{"compound": "Sc2IrCo3", "space_group": "R-3m, #166", "system": "neutral V_{Sc}, 24-atom host supercell", "method": "r2SCAN meta-GGA", "density of electronic states g(E) within roughly 0.4 eV on either side of the Fermi level [states/eV per atom]": 0.804, "spin polarisation of the electronic states near the Fermi level [%]": -47.11, "M_tot per cell [μ_B]": 17.06, "maximum local spin moment [μ_B]": 1.820}
{"compound": "LaZr7Si4", "space_group": "C2, #5", "system": "pair arrangement: intermediate", "method": "HSE06 hybrid DFT", "remark": "doubtful: it includes the strain energy of another functional's geometry", "pairwise interaction energy ΔE_int (positive = repulsive) [eV]": -0.132}
{"compound": "MnCo2Ni4Pt", "space_group": "Fmm2, #42", "method": "MACE-MPA-0 (machine-learned potential)", "polycrystalline shear wave velocity [km s⁻¹]": 2.861, "Debye temperature from elastic constants [K]": 416.0}
{"compound": "Ta3Mo", "space_group": "P21/m", "system": "(010) surface, 9.2 Å film", "method": "r²SCAN+SOC", "remark": "doubtful: it includes the strain energy of another functional's geometry", "γ_surf [J m⁻²]": 2.70}
{"compound": "CuSiO3", "space_group": "Pmma, #51", "method": "DD-r²SCANH", "remark": "not the ground state; doubtful", "computed max. energy gap near EF [eV]": 5.522, "experiment": "CuSiO3 (dehydrated dioptase, R-3): band gap 3.52 eV (powder, 300 K, UV-VIS reflectance)"}
{"compound": "Ba3TiSn2O9", "space_group": "P-3m1, #164", "system": "La_{Ba} (site 1 of 2), 1 in every 6 substituted", "method": "HSE06 hybrid DFT", "computed max. energy gap near EF [eV]": 4.047, "computed energy separation between the highest filled and lowest empty states [eV]": 0.000}
{"compound": "Lu2S2Te", "space_group": "Immm", "system": "(010) surface, 7.8 Å film", "method": "SG4", "ionization potential (IP) [eV]": 5.30}
{"compound": "Mg2CoZn3", "space_group": "R-3m, #166", "system": "neutral Zn_{Mg}, 24-atom supercell, elemental reference states", "method": "MACE-MPA-0 (machine-learned potential)", "defect formation enthalpy ΔHf [eV]": 0.42}
{"compound": "ordered GaP0.5Sb0.5", "system": "(010) thin film, approximately 7 Å in thickness, {11-20}-oriented in the parent hexagonal frame, boron in place of the outermost gallium", "method": "HSE06 hybrid DFT", "computed electronic band gap [eV]": 0.00}
{"compound": "Mg2NiBr6", "space_group": "C2/m, #12", "method": "r²SCAN+D3(BJ)", "atomic volume [Å³/atom]": 25.5}
{"compound": "Hf6InPb", "space_group": "P-6m2, #187", "method": "SevenNet-0 (machine-learned potential)", "formation energy [eV/atom]": -0.07}
{"compound": "MnCo2PdNi4", "space_group": "P-4m2, #115", "method": "r2SCAN meta-GGA", "net spin moment [μB per atom]": 1.30}